Calculated properties

| Compound | Symmetry | System | Method | Remark | Result | measured |
|---|---|---|---|---|---|---|
| MgHg₆Te₇ | R3m | +0.8% strain applied along the [0001] axis | r²SCAN | without LO-TO splitting | top zone-centre optical mode 253 cm^-1 | - |
| MgNiPtZn | F4̄3m | - | rMS-RPBEl | - | average volume per atom 13.8 Å^3/atom | - |
| tetragonal double perovskite Sr₂GaSbO₆ | - | - | r²SCAN+D3(BJ) | - | low-frequency dielectric constant 16.8 | Sr2GaSbO6 (tetragonal): static permittivity 12.7 (at 1 MHz) |
| chalcopyrite CdGeP₂ | I4̄2d | - | HSE06 | - | theoretical energy gap 1.67 eV | band gap 1.8 eV |